DFT results

formula & space group & case & theory & result & observed \\
\hline
theta-TaN & P$\bar{6}$m2 & K replacing Ta (K$_{Ta}$), 1 of 18 replaced & r2SCAN meta-GGA & unit-cell parameter a 2.961 angstrom; c-axis lattice parameter 2.884 angstrom; avg. dopant–NN distance (6 neighbors) 2.397 angstrom; volume change per atom 1.661 % & - \\
PbVAsO$_{6}$ & P312 & - & HSE06 hybrid DFT & unit-cell parameter a 4.947 angstrom; c-axis lattice parameter 5.410 angstrom; density 6.213 g cm⁻³; mean nearest-neighbor separation 1.911 angstrom; closest atom–atom distance 1.826 angstrom & - \\
Hf$_{5}$N$_{4}$ & R$\bar{3}$m & O replacing N (O$_{N}$) (site 2 of 2), 1 of 16 replaced & r2SCAN meta-GGA & unit-cell parameter a 3.191 angstrom; c-axis lattice parameter 39.42 angstrom; avg. dopant–NN distance (6 neighbors) 2.348 angstrom; volume change per atom 0.130 % & - \\
K3LaF6 & C2/m & - & HSE06 hybrid DFT & unit-cell parameter a 11.50 angstrom; lattice parameter b 6.733 angstrom; c-axis lattice parameter 6.570 angstrom; density 2.927 g cm⁻³; mean nearest-neighbor separation 2.412 angstrom; angle between the a and c axes of the conventional cell 124.3 ° & - \\
PdAu$_{2}$Sn$_{3}$ & R$\bar{3}$c & Ag replacing Pd (Ag$_{Pd}$), 1 of 4 replaced & r2SCAN meta-GGA & unit-cell parameter a 7.399 angstrom; c-axis lattice parameter 16.83 angstrom; avg. dopant–NN distance (8 neighbors) 2.878 angstrom; volume change per atom 1.397 % & - \\
SnSi$_{4}$C & Imm2 & - & r2SCAN meta-GGA & unit-cell parameter a 3.666 angstrom; lattice parameter b 3.778 angstrom; c-axis lattice parameter 16.05 angstrom & - \\
TiIrP & P$\bar{6}$2m & - & r2SCAN meta-GGA & unit-cell parameter a 6.226 angstrom; c-axis lattice parameter 3.748 angstrom; density 10.73 g cm⁻³; mean nearest-neighbor separation 2.422 angstrom; closest atom–atom distance 2.334 angstrom & - \\
K$_{2}$Li$_{2}$ThS$_{4}$ & C2/m & - & HSE06 hybrid DFT & unit-cell parameter a 14.96 angstrom; lattice parameter b 4.144 angstrom; c-axis lattice parameter 7.559 angstrom; density 3.425 g cm⁻³; mean nearest-neighbor separation 2.669 angstrom; angle between the a and c axes of the conventional cell 110.6 ° & - \\
SrInN & - & (100) slab, film thickness ~10 Å, plane indexed on the ordered lattice & GGA-PBEsol & unit-cell parameter a 3.844 angstrom; lattice parameter b 8.228 angstrom; mean nearest-neighbor separation 2.200 angstrom; separation of the outermost nuclei along the surface normal 7.921 angstrom & - \\
Nb$_{11}$W & Immm & - & r2SCAN meta-GGA & unit-cell parameter a 4.643 angstrom; lattice parameter b 9.301 angstrom; c-axis lattice parameter 9.898 angstrom & - \\
Ca$_{2}$Rh$_{3}$Pt & R$\bar{3}$m & Sr replacing Ca (Sr$_{Ca}$), 1 of 8 replaced & r2SCAN meta-GGA & unit-cell parameter a 5.317 angstrom; c-axis lattice parameter 13.22 angstrom; avg. dopant–NN distance (16 neighbors) 3.193 angstrom; volume change per atom 0.964 % & - \\
B19 WIr & - & - & r2SCAN meta-GGA & unit-cell parameter a 4.465 angstrom; lattice parameter b 2.771 angstrom; c-axis lattice parameter 4.834 angstrom; density 20.88 g cm⁻³; mean nearest-neighbor separation 2.725 angstrom; closest atom–atom distance 2.725 angstrom & a = 4.452, b = 2.76, c = 4.811 Å (diffraction, on the paper's own axes) \\
ordered Mg$_{0.5}$Zn$_{0.5}$Se & Pmc2$_{1}$ & - & r2SCAN meta-GGA & unit-cell parameter a 4.099 angstrom; lattice parameter b 7.135 angstrom; c-axis lattice parameter 6.709 angstrom & - \\
A15 Nb$_{3}$Sn & Pm$\bar{3}$n & Ga replacing Sn (Ga$_{Sn}$), 1 of 8 replaced & r2SCAN meta-GGA & unit-cell parameter a 5.288 angstrom; avg. dopant–NN distance (12 neighbors) 2.883 angstrom; volume change per atom -0.945 % & - \\
Sr$_{2}$YSbO$_{6}$ & R$\bar{3}$ & Hf replacing Y (Hf$_{Y}$), doped with 14.3% hafnium & r2SCAN meta-GGA & unit-cell parameter a 5.867 angstrom; c-axis lattice parameter 14.16 angstrom; avg. dopant–NN distance (6 neighbors) 2.093 angstrom; volume change per atom -0.182 % & - \\
pyrite IrO$_{2}$ & - & H replacing O (H$_{O}$), doped with 3.12% hydrogen & r2SCAN meta-GGA & unit-cell parameter a 4.875 angstrom; avg. dopant–NN distance (3 neighbors) 1.945 angstrom; volume change per atom -0.366 % & - \\
Ti2AgAl5 & P4/mmm & Hg substituting for Al (next to 8 Al and 4 Ti), 1 in 20 & r2SCAN meta-GGA & unit-cell parameter a 4.036 angstrom; c-axis lattice parameter 7.805 angstrom; avg. dopant–NN distance (12 neighbors) 2.879 angstrom; volume change per atom 0.825 % & - \\
MgAl2TiO6 & R3 & P substituting for O (site 1 of 2), 1 in 24 & HSE06 hybrid DFT & unit-cell parameter a 4.972 angstrom; c-axis lattice parameter 13.55 angstrom; avg. dopant–NN distance (4 neighbors) 2.295 angstrom; volume change per atom 5.098 % & - \\
ordered YSc$_{2.5}$In$_{0.5}$N$_{4}$ & C2/m & Lu replacing Y (Lu$_{Y}$), 1 of 6 replaced & r2SCAN meta-GGA & unit-cell parameter a 10.84 angstrom; lattice parameter b 3.274 angstrom; c-axis lattice parameter 11.29 angstrom; avg. dopant–NN distance (6 neighbors) 2.336 angstrom; volume change per atom -0.466 % & - \\
Al3GaSb3As & R3m & Sn substituting for Ga, 1 in 4 & r2SCAN meta-GGA & unit-cell parameter a 8.582 angstrom; c-axis lattice parameter 10.62 angstrom; avg. dopant–NN distance (4 neighbors) 2.819 angstrom; volume change per atom 2.012 % & - \\
ZrSSe & Cmc2$_{1}$ & - & r²SCAN+D3(BJ) & unit-cell parameter a 3.729 angstrom; lattice parameter b 6.457 angstrom; c-axis lattice parameter 12.17 angstrom; density 4.583 g cm⁻³; mean nearest-neighbor separation 2.604 angstrom; average nearest-neighbor distance around Zr (CN = 6) 2.626 angstrom & - \\
Ba5Bi3O & Fmmm & - & r2SCAN meta-GGA & unit-cell parameter a 12.84 angstrom; lattice parameter b 13.79 angstrom; c-axis lattice parameter 15.99 angstrom & - \\
CrRu & Pm$\bar{3}$m & - & GGA-PBEsol & unit-cell parameter a 2.943 angstrom; density 9.969 g cm⁻³; mean nearest-neighbor separation 2.549 angstrom; average nearest-neighbor distance around Cr (CN = 8) 2.549 angstrom & - \\
Sc$_{5}$GaN$_{6}$ & Pmmm & C replacing N (C$_{N}$) (site 2 of 4), 1 of 24 replaced & r2SCAN meta-GGA & unit-cell parameter a 3.158 angstrom; lattice parameter b 4.496 angstrom; c-axis lattice parameter 9.420 angstrom; avg. dopant–NN distance (6 neighbors) 2.232 angstrom; volume change per atom 0.602 % & - \\